DFT results

Crystal	Space group	Case	measured	Theory	Remark	Result
ordered Na₀.₅Li₀.₅GaTe₂	I-4, no. 82	-	-	DFT-LDA	-	formation energy -0.55 eV/atom
α-elemental tin (1 1 0)	Fd-3m, no. 227	9.2 Å layer with hydrogen surface passivation	-	DFT (PBEsol)	-	slab thickness between the outermost non-H nuclei 6.811 Å; d_min (non-H atoms only) 2.799 Å
cubic rubidium cadmium trifluoride	Pm-3m, no. 221	strontium substituting for rubidium, 1 out of 8	-	BLYP+D3	-	calculated largest spacing between adjacent energy levels near the Fermi level 3.069 eV; calculated HOMO-LUMO energy gap ΔE_HL 0.000 eV
AlBN₂ (0 1 0)	Cm, no. 8	4.1 Å thick film	-	DFT (PBE)	-	mean NN distance 1.571 Å; geometric slab thickness excluding atomic radii 2.887 Å; min. internuclear distance 1.446 Å
NiAs-type chromium(II) telluride (10-10)	P6₃/mmc, no. 194	10.5 Å thick film	-	DFT (PBEsol)	-	surface energy γ 0.60 J/m^2
elemental selenium (Se)	C2, no. 5	-	Se (P21/c): volume 28.47 Å³/atom (173 K, diffraction)	r2SCAN+D3(BJ)	-	mean atomic volume 27.1 A^3/atom
silicon(IV) sulfide (SiS₂)	P2₁/c, no. 14	two-dimensional crystal, 1 layer thick	-	PBE+D3(BJ)	-	conduction-band effective mass 0.49 m₀
PdInSn	P3m1	(11-20) surface, 6.8 Å film	-	DFT (PBE)	-	vacuum work function 4.19 eV
NiCuZn2	P4/mmm	(110) surface, 5.8 Å film	-	DFT (PBE)	-	DOS near E_F (about ±0.2 eV) 0.512 states/eV per atom
MoAl₅	P6₃22, no. 182	cadmium substituting for aluminum (site 2 of 3), 1 out of 30	-	PET-OMAD-S (machine-learned potential)	-	substitution energy 1.07 eV
NbNO (1 1 0)	I4₁md, no. 109	9.7 Å thick film	-	DFT (PBEsol)	-	electron affinity 4.70 eV
MnVO₄ (1 0 0)	Cmmm, no. 65	12.6 Å thick film	-	r2SCAN meta-GGA	doubtful: it includes the strain energy of another functional's geometry	surface energy γ 0.79 J/m^2
rock-salt ScN	Fm-3m	(110) surface, 11.1 Å film	-	DFT-LDA	-	DOS near E_F (about ±0.2 eV) 0.076 states/eV per atom
β-gallium monosulfide	P6₃/mmc, no. 194	phosphorus substituting for sulfur, 1 out of 16	-	PBEsol+D3	-	substitution energy 1.95 eV
AgCuAl₃	P3m1, no. 156	-	-	WC	-	DOS near E_F (about ±0.4 eV) 0.299 states/eV per atom
SnSi4C3Ge2	P3m1	neutral Sn-on-Si antisite (site 3 of 4), 30-atom cell	-	GFN1-xTB (tight binding)	-	DOS near E_F (about ±0.4 eV) 0.152 states/eV per atom
W₂PtCuAl₈	P4/mmm, no. 123	neutral tungsten vacancy (next to 8 Al and 2 Pt), simulation box of 24 atoms	-	r2SCAN meta-GGA	-	mean radial shift ⟨Δr⟩ of the defect's first neighbours (negative if inward) -0.042 Å; maximum host-atom displacement 0.132 Å
Cu₆TeS₂Se₃	P3m1, no. 156	-	-	PBE+D3(BJ)	-	mean atomic volume 19.2 A^3/atom
tantalum(IV) selenide (TaSe₂)	-	chlorine substituting for selenium in a sheet, with 12.5% chlorine	-	DFT (PBE)	doubtful	vacuum work function 5.24 eV
WGeSi	-	(110)-oriented film, approximately 14 Å thick, with Pt on the outermost Ge sites	-	DFT-LDA	-	vacuum work function 5.31 eV
ordered InP₀.₂₅As₀.₂₅Sb₀.₅	P3m1, no. 156	neutral antimony on the phosphorus site, (0001) biaxial strain ε = -0.75% (indexed on the ordered crystal's axes), 32 atoms per cell, elemental reference states	-	DFT (PBE)	doubtful: it includes the strain energy of another functional's geometry	defect formation enthalpy ΔH_f 0.46 eV
CdAs	Pbca	(001) surface, 8.2 Å film	-	PBE+D4	-	electron affinity 3.76 eV
ZrTaN₂ (10-10)	P-3m1, no. 164	7.8 Å thick film	-	DFT (PBEsol)	-	DOS near E_F (about ±0.2 eV) 0.510 states/eV per atom
TiTaSi4	C2/m	(100) surface, 20.4 Å film	-	r2SCAN meta-GGA	-	DOS near E_F (about ±0.2 eV) 0.509 states/eV per atom